Simulation summary

- Ba<sub>2</sub>Bi<sub>2</sub>Zn [Cmc2<sub>1</sub>, No. 36]: r2SCAN cell volume per atom 39 A^3/atom [lab value: Ba2Bi2Zn (Ibam): volume = 36.96 Å³/atom (200 K, diffraction)]